First-principles data

crystal; space group; system; method; remark; result; expt.
trigonal RbIrSbO6; P312; -; HSE06; -; calculated electronic band gap 1.26 eV; -
tetragonal NiCo3Al4; P4/mmm; -; r2SCAN; -; "C33 214.6 GPa; C44 158.1 GPa; VRH Poisson's ratio 0.294; longitudinal wave velocity of the polycrystalline aggregate 7.102 km s⁻¹; shear sound speed (polycrystalline) 3.837 km s⁻¹; Debye temperature from elastic wave velocities 567.2 K"; -
rhombohedral Sc2C3N6; R-3c; P = 10 GPa; HSE06; -; "a-axis lattice constant 5.620 Å; unit-cell parameter c 28.85 Å; mass density 2.652 g/cc; average nearest-neighbour interatomic distance 1.378 Å; minimum first-shell distance around N 1.211 Å; longest N–neighbour distance in the first coordination sphere 1.211 Å"; -
tetragonal CsAuSe2; P4/mbm; P = 1 GPa; PBEsol; -; cell volume per atom 30.2 Å³ per atom; -
rhombohedral La2CoAlO6; R-3; -; r²SCAN+rVV10; -; harmonic mean of the directional hole effective masses 3.355 mₑ; -
orthorhombic Mn5V3; Cmmm; using the Mo5V3 cell parameters; r2SCAN; doubtful; "spectral reflectance at 589 nm 50.16 %; n at 589 nm 3.777; extinction coefficient at 589 nm 2.737; n at 193 nm 0.889; extinction coefficient at 193 nm 1.822"; -
tetragonal Ti4CoCu3; I4mm; +1.6% biaxial (001) strain at constant perpendicular cell length; r2SCAN; -; "density of states within about 0.2 eV of the Fermi energy 0.852 states/eV per atom; E_strained − E_unstrained 6.966 meV atom⁻¹; average in-plane stress (tensile positive) 4.775 GPa"; -
tetragonal Th2NiSnN2As2; P-4m2; -; PBEsol; -; "spectral reflectance at 589 nm 44.30 %; n at 589 nm 4.262; extinction coefficient at 589 nm 1.709; n at 193 nm 1.270; extinction coefficient at 193 nm 2.458"; -
monoclinic Mg2Ti3O8; C2/m; -; r2SCAN; -; "mass density 3.772 g/cc; average nearest-neighbour interatomic distance 1.951 Å; unit-cell parameter b 5.924 Å; average nearest-neighbor distance at the 6-coordinate Ti site 1.959 Å"; -
orthorhombic Fe2Pd3Pt2Ni; Amm2; under uniaxial strain of -4.5% in the [010] direction, other dimensions fixed; SOGGA; -; calculated electronic band gap 0.00 eV; -
cubic Mg2GeO4; Fd-3m; P = 10 GPa; PBEsol; -; harmonic mean of the directional hole effective masses 0.903 mₑ; -
monoclinic Ti6C5S; C2/m; -; MS2; -; density of states within about 0.4 eV of the Fermi energy 0.283 states/eV per atom; -
Cd2Sn2STe3; P4mm; on the lattice of Pb2Sn2STe3; PBEsol; doubtful; extinction coefficient at 589 nm 3.232; -
Zr2Mo3WO16; P1; +0.5% biaxial strain in the (001) plane; PBEsol; -; "E_strained − E_unstrained 0.253 meV atom⁻¹; average in-plane stress (tensile positive) 0.956 GPa"; -
tetragonal TaIrNi2; P4/mmm; using the TaCoNi2 cell parameters; r²SCAN+rVV10; -; "density of states within about 0.2 eV of the Fermi energy 0.218 states/eV per atom; Fermi-surface average of vF 3.536 10⁵ m/s; maximum local spin moment 0.000 Bohr magnetons"; -
monoclinic MnSnS3; P21/m; ferromagnetic (010) planes stacked antiferromagnetically; HSEsol; -; net magnetization 0.00 μ_B/atom; -
triclinic C38H40Cl6N6O2S2; P-1; -; LDA; doubtful: the cell isn't fully relaxed; calculated smallest valence-to-conduction band gap at the same k-point 0.544 eV; -
In4AlAs2Sb3; Imm2; -; AM05; doubtful: it includes the strain energy of another functional's geometry; enthalpy of formation -0.13 eV atom⁻¹; -
orthorhombic Ti2V2CN3; Cmmm; uniaxial strain ∥ [001]: +3.6%; AM05; -; calculated electronic band gap 0.00 eV; -
tetragonal MnFe2Cd; P4/mmm; -; PBEsol; -; cell volume per atom 13.7 Å³ per atom; -
HfAlNbN3; P-3m1; P-3m1 order with 33% unlike pairs; PET-OMAD-S (machine-learned potential); -; "shear sound speed (polycrystalline) 3.981 km s⁻¹; Debye temperature from elastic wave velocities 608.7 K"; -
rhombohedral MgB2GeO6; R-3; P = 4 GPa; PBEsol; -; cell volume per atom 8.6 Å³ per atom; -
rhombohedral SbGaCl6; R-3; -; PBEsol; -; "lowest zone-center optical phonon frequency (negative if imaginary) 68.93 1/cm; average electronic part of the relative permittivity 5.182; long-wavelength refractive index n∞ averaged over polarisation directions 2.276; ne − no 0.073"; -
thiourea (CH4N2S); Pnma; at 4.5 GPa; rVV10; -; calculated electronic band gap 2.84 eV; -
BiTl2FeO6; R3; -; PBEsol+SOC; not the ground state; net magnetization 0.50 μ_B/atom; -
moganite (SiO2); C2/c; +1.5% uniaxial strain along [100]; HSE06+BSE; -; "binding energy of the lowest zero-momentum exciton 1.128 eV; refractive index at 589 nm including excitonic effects 1.598"; "unstrained SiO2 (quartz, P3121): refractive index = 1.54 (at 633 nm); unstrained SiO2 (α-quartz, P3121): exciton binding energy = 0.6 eV (single crystal, approximate, absorption edge minus first exciton peak)"
tetragonal Y10CdAg; I4/mmm; -; r2SCAN; -; cell volume per atom 30.6 Å³ per atom; -
tetragonal WAu4; I4/mmm; -; AM05; doubtful; density of states within about 0.2 eV of the Fermi energy 0.472 states/eV per atom; -
tetragonal Mg2LiAlSe4; I-42m; -; PBEsol; -; Debye temperature from elastic wave velocities 248.6 K; -
trigonal SrCaCu2As2; P-3m1; uniaxial strain ∥ [0001]: +0.75%; r2SCAN; doubtful: the gap is so narrow that the bands may be crossed or inverted; calculated electronic band gap 0.08 eV; -
tetragonal MoCo3; P4/mmm; -; r2SCAN; doubtful; enthalpy of formation 0.10 eV atom⁻¹; MoCo3 (P63/mmc): formation enthalpy = -21.2 kJ/mol, or -0.05493 eV/atom (298 K, solid-electrolyte emf data)
ZnTe; P42/mnm; -; Hartree-Fock; -; median optical transition energy 11.49 eV; -